alpha-cristobalite SiO2 (100), thickness t = 5.0 Å by PBEsol -> ionization energy 8.59 eV [experiment: SiO2 (amorphous): ionisation energy 9.4 eV]
Pb3SSeTe (11-20) (P3m1), thickness t = 6.4 Å by LDA -> average nearest-neighbor distance ⟨d_NN⟩ 2.741 Å, vertical distance between the film's topmost and bottommost nuclei 4.530 Å, shortest interatomic distance 2.515 Å
VW2Si6 (vanadium tungsten silicide) (Immm), (001) surface plane, thickness t = 4.8 Å by r2SCAN -> N(E) within ~0.2 eV of E_F 0.849 states/eV per atom
C (111) (Fd-3m), hydrogen-terminated film, 4.1 Å thick by PBEsol -> ionization energy 4.11 eV
ZrTi3O8 (zirconium titanium oxide) (Pm), neutral vacancy on the Ti sublattice (V_Ti) (site 1 of 3), 24-atom supercell by PBEsol -> mean radial shift ⟨Δr⟩ of the defect's first neighbours (negative if inward) -0.156 Å, greatest distance moved by any host atom 1.518 Å
anatase TiO2 (I41/amd), neutral O interstitial, 30-atom cell by vdW-DF-cx -> calculated maximum gap around the Fermi energy 2.383 eV, calculated energy of the lowest unoccupied state relative to the highest occupied state 2.383 eV [experiment: undoped TiO2 (anatase, I41/amd): band gap 3.2 eV]
Be2Zn3Se2Te3 (Cm), neutral Be vacancy (next to 1 Se and 3 Te), 30-atom cell, from the pure elements by WC (remark: doubtful: it includes the strain energy of another functional's geometry) -> E_f 2.44 eV
beta-Ge3N4 (P63/m), neutral vacancy on the N sublattice (V_N) (site 1 of 2), 28-atom supercell, Ge-rich conditions by SevenNet-l3i5 (machine-learned potential) -> E_f 1.64 eV
Mn-Bi compound MnBi (P63/mmc), (11-20) surface plane, thickness t = 4.3 Å by LDA -> calculated band gap 0.00 eV [experiment: bulk MnBi (low-temperature phase, NiAs type, P63/mmc): band gap 0 eV (metallic, no gap)]
CsLuS2 (cesium lutetium sulfide) (R-3m), (11-20) surface plane, thickness t = 4.0 Å by r2SCAN -> ionization energy 5.21 eV
Zr2Ti2VN5 (Imm2) by PBEsol -> total magnetic moment per atom 0.04 Bohr magnetons per atom
Mg2SSe (R3m) by r2SCAN -> a 4.112 Å, lattice parameter c 40.06 Å
Hf2SSe3 (P-3m1) by PBE+D3(BJ) -> directional harmonic mean hole mass ⟨1/m_h*⟩⁻¹ 0.292 mₑ
SnGe (F-43m), (110) surface, 4.4 Å film, hydrogen-capped by PBE -> ionization energy 4.95 eV
ThTe2I2 (C2/m), 2D slab, 2 ML by rVV10 -> electron affinity χ 4.60 eV
WReMoS3Se3, 2D slab by LDA (remark: doubtful) -> N(E) within ~0.4 eV of E_F 0.364 states/eV per atom
W2MoN3 (tungsten molybdenum nitride) (P-62m), (10-10) surface plane, thickness t = 17.2 Å by PBE -> N(E) within ~0.2 eV of E_F 0.552 states/eV per atom
CdZn3S3Te (P3m1), Se at the Te position (Se_Te), 1/4 substitution by PBEsol -> substitution energy E_sub -0.79 eV
1T-TiSe2, neutral vacancy on the Se sublattice (V_Se), 27-atom supercell, Ti-rich conditions by MACE-MPA-0 (machine-learned potential) (remark: doubtful: it includes the strain energy of another functional's geometry) -> E_f -0.08 eV
SrLaCuO4 (strontium lanthanum copper oxide) (I4mm), (100) surface plane, thickness t = 7.6 Å by r2SCAN -> N(E) within ~0.2 eV of E_F 0.250 states/eV per atom
MoPO5 (P4/n) by PBEsol -> maximum site-projected spin moment 0.816 Bohr magnetons
MgI2 (magnesium iodide), neutral Mg-on-I antisite (Mg_I) in a sheet, 36-atom supercell, I-rich conditions by r2SCAN (remark: doubtful: it includes the strain energy of another functional's geometry) -> E_f 8.71 eV
ZrTaC2 (R-3m), (10-10) surface, 4.6 Å film by PBEsol -> work function Φ 4.21 eV
Rb4PdPtC4 (C2/m), (010) surface, 5.3 Å film by r2SCAN -> calculated minimum direct band gap 0.870 eV
eta-TiNi3 (0001), thickness t = 18.7 Å by MACE-MPA-0 (machine-learned potential) -> surface energy σ 1.94 J m⁻²
WMo2SnTe8 (tungsten molybdenum tin telluride) (Pm) by r2SCAN+D3(BJ) -> a 6.271 Å, b 3.540 Å, lattice parameter c 14.50 Å
zinc-blende SiGe (110), hydrogen-terminated film, 11.9 Å thick by LDA -> ionization energy 4.60 eV
CuAu-ordered AlGaAs2 (P-4m2), neutral Al-on-Ga antisite (Al_Ga), 32-atom supercell by r2SCAN+D3(BJ) -> calculated maximum gap around the Fermi energy 1.378 eV, calculated energy of the lowest unoccupied state relative to the highest occupied state 1.378 eV
CdSnSi2O7 (C2) by PBE+D3 -> directional harmonic mean hole mass ⟨1/m_h*⟩⁻¹ 1.838 mₑ
bcc Fe (Im-3m), (111) surface, 10.6 Å film by EAM (force field) -> surface energy σ 2.00 J m⁻² [experiment: Fe (δ, Im-3m): mean surface energy 2.08 J/m² (solid at melting point)]
CsBiF6 (cesium bismuth fluoride) (R-3) by PBE -> a 8.248 Å, lattice parameter c 8.469 Å, density ρ 4.552 g/cm^3, average nearest-neighbor distance ⟨d_NN⟩ 2.184 Å, shortest interatomic distance 2.041 Å [experiment: a = 7.93, c = 8.27 Å (powder)]
AlIn2As3 (Cmc21) by LDA (remark: doubtful: it includes the strain energy of another functional's geometry) -> formation energy from the elements -0.29 eV per atom